Simulation summary

Nb$_{2}$WO$_{3}$ (P4/mmm) | DFT (r2SCAN) | atomic volume 12 Å^3/atom
FeTe (I-4m2) | DFT (r2SCAN) | atomic volume 28 Å^3/atom [experimental value: FeTe (P63/mmc): volume 17.67 Å³/atom (diffraction)]